Computed values

crystal	symmetry	case	theory	average volume per atom [Å³/atom]	lab value
tin silicide SnSi$_{3}$	C2/m	-	r²SCAN+rVV10	23	-
tetragonal VIr	-	-	r2SCAN meta-GGA	14	volume 14.00 Å³/atom (diffraction)
B2 CoFe	Pm-3m	(111) biaxial strain, ε = -1%	EAM (force field)	11	unstrained CoFe (Pm-3m): volume 11.66 Å³/atom (diffraction)
Ga4NP2As	P-4m2	-	DFT-LDA	18	-